orthorhombic Sr3NbN3 (space group Cmcm, #63) was studied in PBEsol, where its volume per atom equals 20 Å³/atom.

Within PET-OMat-S (machine-learned potential), rhombohedral In3Ga4NAs6 (space group R3m, #160) is found to have a volume per atom of 25 Å³/atom.

Within rVV10, NbMoS4 (space group R3m) is found to have a volume per atom of 19 Å³/atom.

orthorhombic Ga2In2P3As (space group Cmm2, #35) (Cmm2 order) was studied in HSE06, where its volume per atom equals 24 Å³/atom.

Within PBEsol, TiMoTaO6 (space group P-31c) is found to have a volume per atom of 11 Å³/atom.

monoclinic Rb2K2AgAuP2 (space group Pm, #6) (-0.75% biaxial strain in the (010) plane) was studied in MACE-MPA-0 (machine-learned potential), where its volume per atom equals 30 Å³/atom.

Within PET-OMat-S (machine-learned potential), Ba2MnO3 (space group P-3m1) (at 8 GPa) is found to have a volume per atom of 17 Å³/atom. When Ba2MnO3 (Cc) at ambient pressure is measured, the volume is 17.88 Å³/atom (diffraction).

Within LDA, Pt5Pd (space group P4/mmm) is found to have a volume per atom of 15 Å³/atom.

monoclinic Ni3Ir2Si5 (space group C2/m, #12) was studied in PBEsol, where its volume per atom equals 12 Å³/atom.

Within WC, trigonal ScInTe2 (space group P-3m1, #164) is found to have a volume per atom of 30 Å³/atom.

trigonal TiAs2O6F2 (space group P-3m1, #164) was studied in r2SCAN+D3(BJ), where its volume per atom equals 14 Å³/atom.

monoclinic In4AlN5 (space group Cm, #8) (-1.5% biaxial strain in the (001) plane) was studied in GFN1-xTB (tight binding), where its volume per atom equals 16 Å³/atom.

Within HSE12, orthorhombic Ta2Nb2Ir5 (space group Immm, #71) is found to have a volume per atom of 16 Å³/atom.

trigonal CsHgTlCl6 (space group P312, #149) (+2% uniaxial strain along [11-20]) was studied in PET-MAD-S 1.6 (machine-learned potential), where its volume per atom equals 36 Å³/atom.

Within MS1, cubic Hf4BP3 (space group Pm-3m, #221) (at 4.5 GPa) is found to have a volume per atom of 16 Å³/atom.

hexagonal Pd2Au3AgIn3 (space group P-62m, #189) was studied in r2SCAN, where its volume per atom equals 18 Å³/atom.

monoclinic HfZr2PdNi3Sb4 (space group Pm, #6) (+0.8% biaxial strain in the (001) plane) was studied in r2SCAN, where its volume per atom equals 20 Å³/atom.

NiCu6 (space group Fmmm) was studied in r2SCAN, where its volume per atom equals 11 Å³/atom.

tetragonal Sc2PdGa2 (space group P4/mbm, #127) was studied in BEEF-vdW, where its volume per atom equals 19 Å³/atom.

tetragonal YRh2P2 (space group P4/nmm, #129) (+2% uniaxial strain along [001]) was studied in PET-OMat-S (machine-learned potential), where its volume per atom equals 16 Å³/atom.

Within PBEsol, Pd3Sn4 (space group C2/m) is found to have a volume per atom of 20 Å³/atom.

orthorhombic TiIrSi (space group Pnma, #62) (at 5 GPa) was studied in r2SCAN, where its volume per atom equals 14 Å³/atom.

rhombohedral KFeO3 (space group R-3, #148) was studied in HSE06, where its volume per atom equals 13 Å³/atom.

Fe4Co5 (space group I4/mmm) was studied in PBEsol, where its volume per atom equals 11 Å³/atom.